According to r²SCAN+rVV10, averaged at 300 K, BiSBr (bismuth thiobromide) (space group No. 129) has an average effective mass of holes of 0.25 m_0.

At the r²SCAN's bands fitted to HSE06's (with spin-orbit coupling) level, Y2GeCl2 (space group No. 166) (temperature: 600, bands: hse06, doping: 20) shows a signed HSE06+SOC energy gap of the underlying bands (negative = overlap) of 0.45 eV.

At the hybrid DFT (HSE06) level, CdCa2Li6O6 (space group No. 148) shows a theoretical smallest valence-to-conduction band separation at the same k-point of 5.16 eV.

According to DFT (r2SCAN), Ti5K2C3O4 (space group No. 166) has an E_form of -2.0 eV per atom.

According to DFT (r2SCAN), ZnIr2Ge (space group No. 225) has an E_form of -0.2 eV per atom.

According to DFT (r2SCAN), Hf2Ni3Bi3 (space group Imm2) has a volumetric mass density of 11.16 g/cm³, an E_coh per atom of 4.49 eV per atom and a DOS at the Fermi level of 0.49 per eV per atom.

According to DFT (r2SCAN), Mg6AuGa2 (space group P-62c) has a cell volume per atom of 20 Å^3/atom.

According to hybrid DFT (HSE06), TiCaN2 (space group No. 59) has a cell volume per atom of 13 Å^3/atom. Measurements on it find a volume of 13.41 Å³/atom (293 K, diffraction).

At the DFT (r2SCAN) level, Rb2Br3ClF2 (space group I4mm) shows a magnetic moment per atom of 0.0 μ_B/atom.

According to r²SCAN, from the optical spectrum, Zn2Ni3Si4 (space group No. 164) has a plasma frequency of the conduction electrons of 6.65 eV.

At the DFT (r2SCAN) level, CdGeS3 (space group No. 122) shows a cell volume per atom of 25 Å^3/atom.

According to hybrid DFT (HSE06), AgAlTe2 (space group P-4m2) has a theoretical smallest valence-to-conduction band separation at the same k-point of 1.48 eV. When AgAlTe2 (chalcopyrite, I-42d) is measured, the band gap is 2.35 eV.

At the hybrid DFT (HSE06) level, UBa2O2Br2F4 (space group No. 12) shows a theoretical smallest valence-to-conduction band separation at the same k-point of 2.05 eV.

At the DFT (PBEsol) level, Al5HfMg2B4 (space group No. 187) (wavelength: 532, thickness: 10) shows a minimum plasma energy over polarizations of 4.34 eV, a reflectivity R(λ = 532 nm) of 84 %, a −ε_1/ε_2 at 532 nm of 1.82, a lightness L* of 94, an a* (redness/greenness) of -1 and a colour coordinate b* of 2.

According to r²SCAN+rVV10, Au2BaO4 (space group No. 88) has a theoretical band gap of 1.9 eV.

According to PBEsol, Reuss's bound at 300 K, Zr3N2 (space group No. 70) has a Reuss-averaged bulk modulus at 300 K (PBEsol) of 187.8 GPa.